Computed values

| Compound | Symmetry | Case | Method | Remark | Result | experiment |
|---|---|---|---|---|---|---|
| rhombohedral Li₂NiSn₃O₈ | #166 | neutral V_O | r²SCAN | - | change of the net moment by a vacancy 0.00 μB | - |
| orthorhombic ThNi₃B | #74 | - | r2SCAN+rVV10 | - | net magnetic moment 0.0 μB/atom | - |
| GaNb4Se8 | F-43m | - | r²SCAN | the magnetic order is undecided | largest atomic moment 0.13 μB; magnetisation 0.03 T; size of the spin polarisation at Fermi level 52 %; lead of parallel spins over the best other order 2 meV per magnetic atom | - |
| CrPt2 | I4/mmm | (001) surface | r²SCAN | on (001), with the saddle 0.27 eV below the gas | barrier to splitting gaseous H2S in r2SCAN 0.00 eV | - |
| tetragonal ZnIn₂GeN₄ | #121 | Ca_In | r2SCAN, against HSE06's band edges | - | defect's acceptor level, above the valence-band top 0.56 eV; defect's deepest level, from the nearer band edge 0.56 eV | - |
| AgPb7Al16Te32 | I422 | - | HSEsol | - | density 5.85 g/cm³; energy above competing phases 37 meV/atom | - |
| tetragonal Cu₂MnGeSe₄ | #121 | - | r²SCAN | - | formation energy -0.5 eV/atom | - |
| C15 YIr₂ | #227 | - | r²SCAN | - | formation energy -0.9 eV/atom | formation enthalpy = -178.2 kJ/mol, or -0.6156 eV/atom (powder, direct synthesis calorimetry at 1473 K) |
| CsI7 | Cmcm | (110) surface | the study of adsorption in HSE06+D4 (starting from r2SCAN+rVV10's structures) | - | adsorption energy of CO by HSE06+D4 -0.13 eV | - |
| hexagonal ScGaO₃ | #185 | (11-20) slab | r2SCAN+rVV10 | - | semilocal electron affinity 2.89 eV; semilocal ionisation energy 6.81 eV | - |
| tetragonal BiCu₃Se₄ | #121 | (110) slab | r²SCAN | - | surface energy 0.3 J/m2 | - |
| rhombohedral Y₂Rh₃Ge | #166 | (01-12) slab | r²SCAN | - | work function 3.7 eV | - |
| cubic Cu₆GaO₈ | #225 | - | r2SCANh | - | volume 12 Å³/atom | - |
| V2RhIr5 | P4/mmm | - | r²SCAN | - | formation energy -0.5 eV/atom | - |
| trigonal RbK₂SmV₂O₈ | #164 | - | r²SCAN | 4f moments left out | net magnetic moment 0.0 μB/atom | - |
| monoclinic ZnBeGe₂N₄ | #7 | - | r²SCAN | - | binding energy of a hydrogen-like donor 43.6 meV; orbital radius of a hydrogen-like donor 17.1 Å; static permittivity that screens a point charge 9.7 | - |
| tetragonal Ca₃MgS₄ | #123 | - | GW (G0W0 from r2SCAN) | - | calculated band gap 4.4 eV | - |
| perovskite LaTmO₃ | - | (100) slab | r²SCAN | - | adsorption energy of whole H2 in r2SCAN -0.16 eV | - |
| orthorhombic Cd₂ZnS₃ | #44 | - | r2SCAN+rVV10 | - | formation energy -0.8 eV/atom | - |
| tetragonal Cu₂HgSnTe₄ | #82 | (213) slab | r2SCAN+rVV10 | - | surface energy 0.5 J/m2 | - |
| tetragonal Ti₄MoTe₄ | #87 | non-spin-polarized | r²SCAN | - | volume 22 Å³/atom | - |
| NiAs-type platinum monobismuthide | - | (11-20) slab | r²SCAN | - | work function 4.4 eV | - |
| rhombohedral Ca₃Pd₂ | #148 | - | r²SCAN | - | density 4.29 g/cm³; energy above competing phases -20 meV/atom; cohesive energy 3.52 eV/atom; states at Fermi level 0.37 per eV per atom | - |
| NaCl-type caesium iodide | - | (100) slab | r2SCAN+rVV10 | - | surface energy 0.1 J/m2 | - |